When a (13-2)-oriented surface of Al2Pd13 (No. 12) is calculated with DFT (r2SCAN), the E_vac − EF is 5.05 eV.
We ran DFT (r2SCAN) on La6Ir2Pt (P-31m) and found that its E_f is -0.73 eV per atom.
We ran r2SCAN+rVV10 on a (20-5)-oriented surface of Ag3KTe2 (No. 12) (remark: perhaps lowered by a distortion) and found that its specific surface energy is 0.41 J/m^2.
When Ho2C2Se (C2/c) is calculated with DFT (r2SCAN), the E_f is -1.11 eV per atom.
We ran BEEF-vdW on SnPd3La4 (No. 25) and found that its E_f is -0.78 eV per atom.
We ran r2SCAN+rVV10 on Co7Fe (No. 229) and found that its maximum on-site magnetic moment is 2.99 μB, its μ_0M_s is 2.17 T, its absolute spin polarisation at the Fermi level is 69 % and its energy gain of the FM state over the most stable alternative spin configuration is 189 meV per magnetic atom.
We ran DFT (r2SCAN) on the (112) surface of Nb5Si3 (I4/mcm) and found that its E_vac − EF is 3.66 eV.
We ran r2SCAN+rVV10 on RbIn3S5 (P2/m) and found that its total magnetic moment per atom is 0.00 μB per atom.
We ran r2SCANh on Sn8WO12(SO4)7 (C2) and found that its total magnetic moment per atom is 0.00 μB per atom.
We ran hybrid DFT (HSE06) on NbZr15O32 (No. 1) and found that its computed E_gap is 1.81 eV.
When ordered Hg0.5Cd0.5Te0.5S0.5 (No. 160) is calculated with HSE06 with spin-orbit coupling, the HSE06+SOC band gap is 0.00 eV.
When YWN2 (P-1) is calculated with r2SCAN+rVV10, the crystal density is 10.64 g/cm3, the ΔE vs. competing phases is 200 meV per atom and the crystal binding energy relative to isolated atoms is 6.72 eV per atom.
We ran the study of a defect (r2SCAN, against HSE06's band edges) on N at the S position (NS) in In4GeS4 (No. 205) and found that its E_form (mid-gap Fermi level, growth conditions favoring the defect) is 2.24 eV.
We ran DFT (r2SCAN) on a (110)-oriented surface of MoCa3O6 (No. 14) and found that its specific surface energy is 1.09 J/m^2.
We ran DFT (r2SCAN) on a Co interstitial defect (Co_i) in Ir2InO6 (No. 11) and found that its effective volume of one added cobalt atom is 13.0 Å^3 and its change in total cell magnetisation on addition of one cobalt atom is 1 μB.
We ran DFT (r2SCAN) on SnLa2CaO6 (No. 148) and found that its E_f is -3.10 eV per atom.
When Ta2MgO6 (No. 200) is calculated with r2SCAN+rVV10, the atomic volume is 12.0 A^3/atom. When Ta2MgO6 (P42/mnm) is measured, the volume is 11.38 Å³/atom (diffraction).
When SnAg5Mg2 (No. 55) is calculated with r2SCAN+rVV10, the atomic volume is 18.1 A^3/atom.
We ran DFT (r2SCAN) on Sc6Sn2O (Fm-3m) and found that its atomic volume is 20.0 A^3/atom.
We ran DFT (r2SCAN) on NaTaN2 (I-42d) and found that its total magnetic moment per atom is 0.00 μB per atom.
We ran hybrid DFT (HSE06) on Ag3PTe4 (No. 31) and found that its atomic volume is 30.7 A^3/atom.
When Mo3Mn3B4 (Amm2) is calculated with DFT (r2SCAN), the E_f is -0.44 eV per atom.
We ran DFT (r2SCAN) on ordered NaBr0.2Cl0.8 (No. 166) and found that its total magnetic moment per atom is 0.00 μB per atom.
When a (310)-oriented surface of Pb2Rb2Te3 (No. 15) is calculated with r2SCAN+rVV10, the specific surface energy is 0.30 J/m^2.
We ran r2SCAN+rVV10 on a (112)-oriented surface of Zr2HfO (No. 52) and found that its specific surface energy is 2.23 J/m^2.
We ran DFT (r2SCAN) on Zn15Hf16TiO48 (P1) (remark: the magnetic order is undecided) and found that its maximum on-site magnetic moment is 1.10 μB, its μ_0M_s is 0.02 T and its energy gain of the FM state over the most stable alternative spin configuration is 0.0 meV per magnetic atom.
We ran DFT (r2SCAN) on CdCu2PbSe3S (No. 8) and found that its atomic volume is 24.5 A^3/atom.
When the (011) surface of Sb3O2F5 (P2/c) is calculated with r2SCAN+rVV10, the specific surface energy is 0.28 J/m^2.
We ran DFT (r2SCAN) on Fe3In (Pm-3m) and found that its atomic volume is 13.9 A^3/atom.
We ran r2SCAN+U on PbVO8P2 (No. 19) and found that its maximum on-site magnetic moment is 0.74 μB, its μ_0M_s is 0.00 T and its energy gain of the FM state over the most stable alternative spin configuration is -1 meV per magnetic atom.
When PbMg5Li3Sb3 (No. 160) is calculated with r2SCAN+rVV10, the total magnetic moment per atom is 0.00 μB per atom.
We ran r2SCAN+U on V2CePbO8 (No. 119) and found that its atomic volume is 14.6 A^3/atom.